First-principles data

Q: What does HSE06@PBE give for rhombohedral Al4C3 [R-3m]?
A: The computed direct band gap is 3.005 eV.

Q: What does PET-MAD-S 1.6 (machine-learned potential) give for Ti4AlN3 [P63/mmc]?
A: The average volume per atom is 11.3 Å3/atom.
Measurements on it find a volume of 11.33 Å³/atom (diffraction).

Task: estimate the PBE+D3(BJ) result for S7SeSn3Ti [P3m1].
Answer: length of lattice vector a 3.617 Å, unit-cell parameter c 23.33 Å, crystal density 4.444 g cm⁻³, mean nearest-neighbour (NN) spacing 2.550 Å, shortest S nearest-neighbour distance 2.439 Å and first-shell S bond distance (max.) 2.570 Å

Task: estimate the PBE+D3(BJ) result for hexagonal close-packed zinc.
Answer: average volume per atom 14.5 Å3/atom
In experiments on it, the volume is 15.21 Å³/atom (diffraction).

Task: estimate the PET-OMAD-S (machine-learned potential) result for BaHf2O6Sr [P4/mmm] (+2% biaxial strain in the (001) plane, other dimensions held).
Answer: strain energy Es 13.66 meV atom⁻¹ and average in-plane stress (tensile positive) 7.412 GPa

Task: estimate the DFT (PBE) result for a 2D sheet of ordered In0.5Ga0.5Se.
Answer: length of lattice vector a 3.938 Å, mean nearest-neighbour (NN) spacing 2.592 Å, thickness between the outermost atoms 5.125 Å, shortest Se nearest-neighbour distance 2.541 Å and first-shell Se bond distance (max.) 2.643 Å

Q: What does DFT (PBE) give for O3TlY [R32]?
A: The crystal density is 7.536 g cm⁻³, the mean nearest-neighbour (NN) spacing is 2.245 Å, the length of lattice vector a is 5.789 Å, the unit-cell parameter c is 15.54 Å and the mean Tl-site bond distance (CN = 6) is 2.341 Å.

Task: estimate the PET-MAD-S 1.6+D3(BJ) (machine-learned potential) result for GeHfO8SiZr [I-4] (+1.5% uniaxial strain along [100]).
Answer: strain energy Es 2.207 meV atom⁻¹ and σ (uniaxial, tension positive) 4.735 GPa